## Zr3O2 (Pmn21)
r²SCAN results
theoretical density: 7.00 g/cm³
formation energy with respect to competing phases: 92 meV/atom
cohesion energy: 6.81 eV atom⁻¹
DOS at the Fermi level: 0.16 per eV per atom

## rhombohedral Mo₂VC₂ (R3̄m)
GGA-PBEsol results
enthalpy of formation: -0.28 eV atom⁻¹

## HfTiS6 (P-1)
r2SCAN+rVV10 results
theoretical density: 4.45 g/cm³
formation energy with respect to competing phases: 8 meV/atom
cohesion energy: 5.02 eV atom⁻¹

## orthorhombic AlN₂O₆F (Cmcm)
r2SCAN+rVV10 results
theoretical density: 2.52 g/cm³
formation energy with respect to competing phases: -6 meV/atom
cohesion energy: 4.37 eV atom⁻¹

## orthorhombic CrMn₃O₂F₄ (Ibca)
r2SCAN+U results
net spin moment: 0.10 μB/atom

## tetragonal ZnRb₅GeBr₃ (P4̄m2)
r²SCAN results
volume: 41.6 Å^3/atom

## triclinic Ru₄Ga₁₉O₁₅ (P1̄), NSP calculation
r²SCAN results
theoretical density: 7.45 g/cm³
cohesion energy: 4.65 eV atom⁻¹
DOS at the Fermi level: 0.112 per eV per atom

## tetragonal Hf₅Y₃Si₅ (P4/mbm)
r²SCAN results
theoretical density: 8.10 g/cm³
cohesion energy: 5.97 eV atom⁻¹
DOS at the Fermi level: 0.551 per eV per atom

## Mg2TaO4 (P2), no spin
r²SCAN results
theoretical density: 6.19 g/cm³
cohesion energy: 6.15 eV atom⁻¹

## Pb3Sn2GeTe6 (P3m1), no spin
r2SCAN+rVV10 results
enthalpy of formation: -0.33 eV atom⁻¹

## LiSc2GaH2 (P63/mmc)
GGA-PBEsol results
volume: 13.4 Å^3/atom

## trigonal K₅RbSi₆B₁₈ (P3̄m1)
r²SCAN results
volume: 13.1 Å^3/atom

## Cs2PtI6 (Fm-3m)
r2SCAN+rVV10 results
volume: 40.4 Å^3/atom
experiment: volume = 40.73 Å³/atom (diffraction)

## rhombohedral CdTh₅As₂Se₂ (R3̄m)
r2SCAN+rVV10 results
enthalpy of formation: -1.29 eV atom⁻¹

## orthorhombic FeMnB₂ (Pmn2₁)
GGA-PBEsol results
volume: 7.9 Å^3/atom

## rhombohedral NbAlO₃ (R3̄)
r²SCAN results
calculated VBM–CBM gap: 0.69 eV

## triclinic WIrSe₅ (P1̄)
r2SCAN+rVV10 results
enthalpy of formation: -0.40 eV atom⁻¹

## rhombohedral Cu₂K₃F₉ (R3̄c)
HSE06 results
calculated min. direct gap: 3.92 eV

## SrY2NiO5 (Pbcm)
r2SCAN+U results
highest magnetic moment on any atom: 1.64 Bohr magnetons
saturation magnetic polarisation Js: 0.00 T
energy of the lowest non-ferromagnetic order relative to the ferromagnetic state: -52 meV per magnetic atom

## cubic WBeO₄ (F4̄3m)
r²SCAN results
theoretical density: 3.58 g/cm³
cohesion energy: 6.34 eV atom⁻¹

## triclinic CdMgSi (P1)
r²SCAN results
volume: 21.3 Å^3/atom

## tetragonal ZrNpO₄ (I4₁/amd)
HSE06 results
enthalpy of formation: -3.57 eV atom⁻¹

## triclinic Ta₇Zn₄Mg₈LiN₂₀ (P1)
r²SCAN results
net spin moment: 0.00 μB/atom

## triclinic Ga₇Fe₂₁O₄₀ (P1̄)
r2SCAN+U results
calculated min. direct gap: 0.63 eV